DFT results

compound & method & atomic volume [Å^3/atom] & observed \\
\hline
CaMn$_{2}$O$_{4}$ marokite & r²SCAN+U & 11 & volume 10.64 Å³/atom (2 K, diffraction) \\